Computed values

KSr2Cl5 [I4/mcm] by r²SCAN+rVV10 => atomic volume 26.8 Å3/atom
CsIO₂ [Amm2] by r²SCAN+rVV10 => total magnetic moment per atom 0.00 μB/atom
Rb₂HgF₂ [P4/nmm] by r²SCAN => formation enthalpy -2.25 eV atom⁻¹
Ni₂MnSn [P4/mmm] by r²SCAN => formation enthalpy -0.22 eV atom⁻¹; vs experiment: Ni2MnSn (Fm-3m): formation enthalpy -119 kJ/mol, or -0.308 eV per atom (give or take 0.03, by high-temperature direct reaction calorimetry)
TaTcTe₄ [Pc] by r²SCAN+rVV10 => formation enthalpy -0.38 eV atom⁻¹
Ta₂V₃Os₃ [Pm] by r²SCAN => ρ 15.19 g/cm3, ΔE vs. competing phases 36 meV/atom, cohesive energy (E_coh) 7.12 eV atom⁻¹, total DOS at the Fermi energy 0.54 per eV per atom
rubidium hexafluorobismuthate [R-3] by r²SCAN => ρ 5.07 g/cm3, cohesive energy (E_coh) 3.44 eV atom⁻¹
Co₂OF₃ [Imma] by r²SCAN+U => total magnetic moment per atom 0.17 μB/atom
IrSbS [Pca2₁] by vdW-DF3-opt2 => total magnetic moment per atom 0.00 μB/atom
Si₂HBr [P3m1] by optB86b-vdW => theoretical electronic band gap of an unsupported layer 1.79 eV
Ti₂Al₃ [P4/m] by r²SCAN => formation enthalpy -0.46 eV atom⁻¹
P4OS3 [R3m] by r²SCAN+D4 => total magnetic moment per atom 0.00 μB/atom
NiMn₂Cl₆ [P-31m] by GGA-PBE => max. atomic moment 4.35 μ_B, μ0M 0.10 T, energy gain of the FM state over the most stable alternative spin configuration -19 meV per magnetic atom
Cs₇Co₂O₆(O₂)₂ [Fmmm] by HSE => electronic band gap at the HSE06 level 2.41 eV
SrAg₂TiSe₄ [I222] by HSEsol => theoretical Eg 0.61 eV
ScTa4N5 [P63/mmc] by r²SCAN => atomic volume 10.7 Å3/atom